Computed values

Q: What does r2SCAN+rVV10 give for the (110) surface plane of La4AgAl [P4/mmm] (10.9 Å slab)?
A: The density of states N(E) averaged over approximately EF ± 0.2 eV is 1.193 states/eV per atom.

Task: estimate the MVS result for the (0001) surface plane of MnIr2Al4 [R-3m] (13.4 Å slab).
Answer: density of states N(E) averaged over approximately EF ± 0.2 eV 0.366 states/eV per atom, spin polarization near EF -48.01 % and highest spin magnetic moment among all atomic sites 3.606 μ_B

Task: estimate the DFT-PBEsol result for the (10-10) surface of BaPd2Au [R-3m] (4.0 Å film).
Answer: density of states N(E) averaged over approximately EF ± 0.2 eV 0.495 states/eV per atom

Task: estimate the rev-vdW-DF2 result for a sheet of SiTe [R-3m] (1 layer).
Answer: density of states N(E) averaged over approximately EF ± 0.2 eV 0.170 states/eV per atom

Q: What does optPBE-vdW give for RhCu5 [P4/mmm]?
A: The density of states N(E) averaged over approximately EF ± 0.2 eV is 0.659 states/eV per atom.

Q: What does DFT-PBEsol give for a thin (010)-oriented layer of TaRu (thickness ≈ 10 Å, Cu substituted for the outermost Ru)?
A: The density of states N(E) averaged over approximately EF ± 0.2 eV is 0.852 states/eV per atom.

Task: estimate the DFT-HSE06 result for the (100) surface plane of V5Al3 [I-4m2] (3.7 Å slab).
Answer: density of states N(E) averaged over approximately EF ± 0.2 eV 0.419 states/eV per atom

Task: estimate the DFT-PBEsol result for the (101) surface plane of Ca5Ag4Zn [P4/mmm] (10.7 Å slab).
Answer: density of states N(E) averaged over approximately EF ± 0.2 eV 0.675 states/eV per atom

Q: What does DFT-HSE06 give for the (100) surface of IrRh3 [I4/mmm] (7.6 Å film)?
A: The density of states N(E) averaged over approximately EF ± 0.2 eV is 1.351 states/eV per atom.

Q: What does DFT-PBEsol give for Mg4NbPd5 [P4/mmm]?
A: The density of states N(E) averaged over approximately EF ± 0.2 eV is 0.392 states/eV per atom.

Task: estimate the DFT (LDA) result for the (11-20) surface plane of Ti2CAs [R-3m] (7.9 Å slab).
Answer: density of states N(E) averaged over approximately EF ± 0.2 eV 0.405 states/eV per atom

Q: What does DFT-r2SCAN give for the (110) surface of CoNi2Sn4 [C2/m] (7.6 Å film)?
A: The density of states N(E) averaged over approximately EF ± 0.2 eV is 0.718 states/eV per atom.

Q: What does DFT-r2SCAN give for the (110) surface of HfZr2TiN4 [P4mm] (6.7 Å film) (remark: doubtful)?
A: The density of states N(E) averaged over approximately EF ± 0.2 eV is 0.380 states/eV per atom.

Task: estimate the vdW-DF2 result for PrRh2Si2 [I4/mmm].
Answer: density of states N(E) averaged over approximately EF ± 0.2 eV 0.914 states/eV per atom, spin polarization near EF 46.62 % and highest spin magnetic moment among all atomic sites 1.995 μ_B
When it is measured, the ordered moment is 2.99 μB (polycrystal, for Pr, neutron diffraction).

Q: What does DFT-r2SCAN give for a thin (100)-oriented layer of InGa3 (t_film ≈ 8 Å, surface ∥ parent {110}_tet, Sn replacing the outermost Ga)?
A: The density of states N(E) averaged over approximately EF ± 0.2 eV is 0.438 states/eV per atom.

Q: What does DFT-r2SCAN give for the (001) surface plane of lacunar spinel V4GaSe8 [F-43m] (15.1 Å slab)?
A: The density of states N(E) averaged over approximately EF ± 0.2 eV is 0.387 states/eV per atom, the spin polarization near EF is 70.83 % and the highest spin magnetic moment among all atomic sites is 1.873 μ_B.

Task: estimate the DFT-PBEsol result for the (001) surface plane of PdBiTe [P213] (13.3 Å slab).
Answer: density of states N(E) averaged over approximately EF ± 0.2 eV 0.483 states/eV per atom

Q: What does DFT-PBEsol give for the (100) surface of MgLaPd2Al [P4/nmm] (8.5 Å film)?
A: The density of states N(E) averaged over approximately EF ± 0.2 eV is 0.631 states/eV per atom.

Task: estimate the DFT-r2SCAN result for the (100) surface of LaPd5Ag2 [I4/mmm] (8.3 Å film) (remark: doubtful).
Answer: density of states N(E) averaged over approximately EF ± 0.2 eV 0.266 states/eV per atom

Q: What does DFT-PBEsol give for the (100) surface plane of Hf5CN4 [C2/m] (4.6 Å slab) (remark: doubtful)?
A: The density of states N(E) averaged over approximately EF ± 0.2 eV is 0.443 states/eV per atom.

Q: What does DFT-HSE06 give for the (010) surface plane of Ca2AuGa [Amm2] (8.2 Å slab)?
A: The density of states N(E) averaged over approximately EF ± 0.2 eV is 0.673 states/eV per atom.

Q: What does MVS give for the (100) surface of Ta4Co5 [I4/mmm] (12.0 Å film)?
A: The density of states N(E) averaged over approximately EF ± 0.2 eV is 0.859 states/eV per atom.

Q: What does DFT (LDA) give for a (100) film of Hf4Se (about 8 Å thick)?
A: The density of states N(E) averaged over approximately EF ± 0.2 eV is 1.204 states/eV per atom.

Q: What does DFT-r2SCAN give for the (100) surface plane of BaPdInSn2 [I4mm] (9.7 Å slab)?
A: The density of states N(E) averaged over approximately EF ± 0.2 eV is 0.547 states/eV per atom.